Simulation summary

At the optB88-vdW level, Ti2NbCN2 (space group Imm2) shows a computed band gap of 0.00 eV.
According to PBEsol, hexagonal BiSbS₄ (space group P6̄m2) has an energy of formation of 0.06 eV per atom.
At the GFN1-xTB (tight binding) level, B3 aluminum arsenide (-0.75% biaxial strain parallel to (001)) shows a volume of 21.6 Å³ per atom. Experimentally, unstrained AlAs (F-43m) has a volume of 22.67 Å³/atom (diffraction).
At the optB88-vdW level, trigonal Pb₅C₃Ge₂ (space group P3m1) shows a density of states within about 0.2 eV of the Fermi level of 0.268 states/eV per atom.